DFT results

monoclinic Ir2 P10 Pt3 (space group P21/c) | DFT-r2SCAN | mean atomic volume 15.4 Å3/atom
orthorhombic Al2 N3 Sc1 (space group Pmn21) | DFT-r2SCAN | bulk modulus B 186 GPa
tetragonal Al30 Cd1 Sb32 Si1 (space group P-42m) | r²SCAN+rVV10 | bulk modulus B 56 GPa
chalcopyrite ZnSiAs2 (space group I-42d) | HSE06, on the structure from r²SCANh, of the electrons alone, at long wavelengths | refractive index from the HSE06 hybrid functional 3.196 | Δn (HSE06) 0.024; vs measured: refractive index = 3.1 (experimental value quoted from a compilation)
Cs7NbBi2Sb2 (space group Pmn21) | r²SCAN+rVV10 | formation energy per atom -0.51 eV per atom
Y3C2 (space group P-3m1), (0001) surface | r²SCAN+D4 | workfunction 3.59 eV
orthorhombic In3 S4 (space group Cmmm) | DFT-r2SCAN | root-mean-square band velocity at EF 10.87 10⁵ m/s | plasma energy along the a direction 4.23 eV | b-axis plasma energy ħω_p 3.84 eV | c-axis plasma energy ħω_p 4.29 eV
SiBS3 (space group Cmc21) | r²SCAN with the gap of HSE06, with independent particles | highest principal refractive index n_max (λ → ∞) 2.80 | effective single-oscillator energy 5.7 eV
monoclinic Pb1 S3 (space group P21/m) | AMSET (r²SCAN's bands fitted to HSE06's, with spin-orbit coupling) | μh (AMSET, 300 K) 137 cm²/Vs | AMSET-calculated p-type power factor maximized over carrier concentration at 300 K 8.5 μW/(cm K²) | Seebeck coefficient calculated with AMSET at 300 K and a hole concentration of 10¹⁹ cm⁻³ 163 μV/K | maximum p-type thermoelectric figure of merit at 300 K (assumed κL) 0.21 | AMSET hole mobility along the second-best axis at 300 K 127 cm²/Vs | polar optical phonon scattering rate of holes in the pure crystal at 300 K 53.6 per ps
tetragonal Ge7 Ti9 (space group I-42m) | DFT-r2SCAN | density 6.17 g/cm^3 | energy above the convex hull of competing phases 100 meV/atom | cohesion energy 4.97 eV per atom | total density of states (TDOS) at EF 0.36 per eV per atom
orthorhombic Ba1 In4 Se7 (space group Pmn21) | DFT-r2SCAN | density 5.13 g/cm^3 | energy above the convex hull of competing phases 35 meV/atom | cohesion energy 3.44 eV per atom
Lu2HfO5 (space group Cmcm) | DFT-r2SCAN | total magnetic moment per atom 0.00 μB/atom